Simulation summary

[PBE+D4] θ-Al2O3 [C2/m], (001) surface, 10.9 Å film: E_vac − E_VBM = 6.57 eV
[PET-OMat-S (machine-learned potential)] Ba2SbVO6 [Pm] (remark: doubtful: it relaxed to a cell whose proportions differ from the given one's by over 8%): cell volume per atom = 18.4 Å3/atom
[DFT-PBE] Fe2O3 [R-3c]: average DOS within approximately ±0.2 eV of the Fermi level = 0.804 states/eV per atom, near-EF spin polarization = -97.15 %, largest atomic spin magnetic moment = 0.938 μB [experimental value: ordered moment = 5 μB (α, corundum, for Fe)]
[PET-OMAD-S (machine-learned potential)] ZrBe [C2/m] (remark: doubtful: the cell and its end members may not have kept one structure): enthalpy of mixing ΔH_mix with respect to pure P63/mmc beryllium and P63/mmc zirconium = 27.61 meV atom⁻¹
[PET-OMat-S+D3(BJ) (machine-learned potential)] GeC7 [P-43m], Sn on the Ge site (SnGe), on 1 of 8 sublattice sites: ΔE_sub = 4.96 eV
[revPBE] Ge3Si [P3m1], As on the Si site (AsSi) (site 3 of 3), on 1 of 9 sublattice sites (remark: doubtful): net μ_spin per cell = 0.333 μB, largest atomic spin magnetic moment = 0.045 μB
[DFT-PBEsol] Y4InAlN6 [P3m1], C on the N site (CN) (site 3 of 6), 16.7% C substitution: unit-cell parameter a = 3.363 Å, cell length c = 16.22 Å, average distance from the dopant site to its 6 nearest neighbors = 2.409 Å, relative variation of the volume per atom = 1.797 %
[DFT-r2SCAN] Cd3HgS4 [Cm]: electron band mass = 0.12 m_e
[MACE-MPA-0 (machine-learned potential)] CuSe2 [Pnnm], (010) surface, 9.3 Å film: surface energy σ = 0.10 J m-2
[DFT-PBE] SmCd [Pm-3m]: net spin moment = 3.00 μB per atom [experimental value: saturation moment per atom = 0.025 μB (polycrystal, 77 K, magnetization)]
[AM05] spinel CdGa2O4 [Fd-3m], neutral Ga vacancy, 28-atom cell: net μ_spin per cell = 3 μB, largest atomic spin magnetic moment = 0.411 μB
[DFT-r2SCAN] GeSiO4 [Cmmm], Ta substituting for Ge, 1 in 4: unit-cell parameter a = 6.074 Å, b = 6.205 Å, cell length c = 2.836 Å, average distance from the dopant site to its 6 nearest neighbors = 1.994 Å, relative variation of the volume per atom = 4.181 %